Zr3Pd2Zn [P4mm]
functional: PBEsol
volume per atom: 18.0 Å^3/atom

ScZrRh6 [P4/mmm]
functional: r²SCAN+SOC
volume per atom: 15.0 Å^3/atom

Ga4N2AsSb [Pmm2]
functional: HSE06
volume per atom: 18.5 Å^3/atom

dilanthanum triselenide (La2Se3) [Pnma]
functional: r²SCAN
volume per atom: 28.4 Å^3/atom

InAl2GaAsBi3 [Pm], at a pressure of 3 GPa
functional: r²SCAN
volume per atom: 29.4 Å^3/atom

Ti2Ge [P-62m]
functional: PBEsol
volume per atom: 15.9 Å^3/atom

CsRbTeF6 [P3]
functional: HSE06
volume per atom: 19.8 Å^3/atom

L10 PdCd
functional: r²SCAN+D3(BJ)-ATM
volume per atom: 16.7 Å^3/atom
measured: volume = 16.64 Å³/atom (diffraction)

ordered Ba0.25Sr0.75HgIn [Pm]
functional: HSE06
volume per atom: 30.0 Å^3/atom

RhPdO2 delafossite, uniaxially strained by -1% along [11-20]
functional: PBEsol
volume per atom: 11.8 Å^3/atom

BaInGe [P3m1]
functional: BEEF-vdW
volume per atom: 33.1 Å^3/atom

CdHfN2 [R-3m], biaxially strained by +1.6% in the (0001) plane
functional: PBEsol
volume per atom: 12.7 Å^3/atom

Ti2VC2 [R-3m]
functional: PBEsol
volume per atom: 11.1 Å^3/atom

rhombohedral barium titanium oxide [R3m], biaxially strained by +2.4% in the (0001) plane
functional: rigid-ion Morse (force field)
remark: doubtful
volume per atom: 13.3 Å^3/atom
measured: unstrained BaTiO3 (R3m): volume = 12.83 Å³/atom (diffraction)

rock-salt zirconium(IV) carbide
functional: MS2
volume per atom: 13.0 Å^3/atom
measured: volume = 12.98 Å³/atom (298 K, diffraction)

ordered Ge0.2Si0.8 [I-4m2], at a pressure of 1 GPa
functional: GFN1-xTB (tight binding)
volume per atom: 22.2 Å^3/atom